V2MnCoO7 [C2], under uniaxial strain of -1.5% in the [010] direction; GGA-PBEsol; magnetization M: 0.7 μB/atom
In2NAs [P-4m2]; PET-MAD-S 1.6 (machine-learned potential); VRH shear modulus G: 34.09 GPa; Young's modulus (Voigt–Reuss–Hill average): 90.48 GPa; C11: 147.0 GPa; C12: 48.40 GPa; C13: 72.81 GPa; C33: 105.1 GPa
rubidium cadmium trifluoride [Pm-3m], cell parameters taken from CsCdF3; HSE06@PBE; calculated minimum direct band gap: 6.352 eV
AlB2-type HfB2 [P6/mmm], +3% uniaxial strain along [0001]; r²SCAN; volume per atom: 10 Å^3/atom; vs lab value: unstrained HfB2 (P6/mmm): volume = 9.90 Å³/atom (diffraction)
GaAlO3 [R-3], +1.6% biaxial strain in the (0001) plane; PET-MAD-S 1.6+D3(BJ) (machine-learned potential); frequency of the lowest Γ-point optical mode (negative values denote imaginary frequencies): 182.1 cm^-1
GaAg4Cu2Si [R-3m]; SevenNet-l3i5 (machine-learned potential) (remark: without LO-TO splitting); highest phonon wavenumber at q = 0 (without LO–TO splitting): 193 cm^-1
AlGa3As4 [Pm]; GGA-PBEsol; electron band mass: 0.05 m₀
TiHfPb2O6 [R3m]; r²SCAN; orientationally averaged effective hole mass (harmonic average): 0.653 m₀